Calculated properties

At the DFT-r2SCAN level, VFe6Ge (P4/mmm) shows a cell volume per atom of 12 Å³ per atom.

According to HSEsol, the strontium magnesium zinc telluride SrMg3Zn12Te16 (I-4m2) has a cell volume per atom of 30 Å³ per atom.

According to r2SCAN+rVV10, As2Te2Se (R-3m) has a cell volume per atom of 27 Å³ per atom.

At the r2SCAN+U level, the zinc chromium tungsten oxide Zn16CrW7O32 (C2) shows a cell volume per atom of 13 Å³ per atom.

At the r2SCAN+U level, Y7InCr8Te8O48 (P-1) shows a cell volume per atom of 12 Å³ per atom.

According to DFT-HSE06, CuHg2AlS4 (I-4) has a cell volume per atom of 22 Å³ per atom.

According to r2SCAN+U, MgCdFe2Ti2(PO4)6 (R3) has a cell volume per atom of 12 Å³ per atom.

According to r2SCAN+rVV10, the cesium dysprosium molybdenum oxide CsDyMo2O8 (Pccm) (spin-restricted) has a cell volume per atom of 16 Å³ per atom.

At the DFT-r2SCAN level, Sr3Fe2TeO9 (P-3m1) shows a cell volume per atom of 12 Å³ per atom.

At the DFT-r2SCAN level, the barium indium nitride Ba3InN (Pm-3m) shows a cell volume per atom of 35 Å³ per atom.

According to DFT-r2SCAN, arsenopyrite-type RhP2 has a cell volume per atom of 15 Å³ per atom.

According to DFT-r2SCAN, CuSi23O48 (P1) has a cell volume per atom of 23 Å³ per atom.

According to HSEsol, Cd24Be5GeSe30 (C2) has a cell volume per atom of 26 Å³ per atom.

At the r2SCAN+rVV10 level, La2TeI2 (P-3m1) shows a cell volume per atom of 39 Å³ per atom.

According to r2SCAN+rVV10, the Pr-Ru-Ag compound Pr4RuAg (F-43m) has a cell volume per atom of 28 Å³ per atom.

According to DFT-r2SCAN, Ca16Al24Cr3TaO64 (I-4) has a cell volume per atom of 15 Å³ per atom.

At the r2SCAN+rVV10 level, Sc3Cu4Ge4 (Immm) shows a cell volume per atom of 16 Å³ per atom.

According to revTPSS, the Co-Cu-Ga compound CoCu3Ga6 (P3m1) has a cell volume per atom of 14 Å³ per atom.

According to HSEsol, the yttrium indium gallium telluride Y7In8GaTe16 (R-3m) has a cell volume per atom of 32 Å³ per atom.

According to DFT-r2SCAN, the molybdenum gallium germanide Mo6GaGe (Pm-3) has a cell volume per atom of 15 Å³ per atom.

According to DFT-r2SCAN, the In-Bi compound In5Bi (R32) has a cell volume per atom of 28 Å³ per atom.

According to DFT-r2SCAN, BaCN2 (I4/mcm) has a cell volume per atom of 16 Å³ per atom.

At the DFT-r2SCAN level, the Er-Mn-Co compound Er3Mn2Co7 (R-3m) shows a cell volume per atom of 15 Å³ per atom.

At the DFT-r2SCAN level, Ca2PO3N (Pnma) shows a cell volume per atom of 12 Å³ per atom.

According to DFT-r2SCAN, Sc3Pd4 (R-3) has a cell volume per atom of 17 Å³ per atom.

According to optB86b-vdW, Sn2Te2Se (R-3m) has a cell volume per atom of 30 Å³ per atom.

At the DFT-r2SCAN level, the magnesium zirconium nitride MgZr2N3 (C2/m) shows a cell volume per atom of 12 Å³ per atom.

Experimentally, Li2CdSiO4 (Pnma) has a volume of 11.11 Å³/atom (diffraction). At the DFT-HSE06 level, Li2CdSiO4 (Pmn21) shows a cell volume per atom of 11 Å³ per atom.

At the DFT-r2SCAN level, the Mg-Ag-In compound Mg4Ag5In (P4/mmm) shows a cell volume per atom of 18 Å³ per atom.

According to r2SCAN+U, the strontium copper cobalt oxide Sr16Cu7CoO28 (P1) has a cell volume per atom of 14 Å³ per atom.

According to DFT-r2SCAN, the hafnium zirconium germanide HfZr2Ge2 (P4/mbm) has a cell volume per atom of 19 Å³ per atom.

At the r2SCAN+U level, Mg14HgFeSi8O32 (P-1) shows a cell volume per atom of 11 Å³ per atom.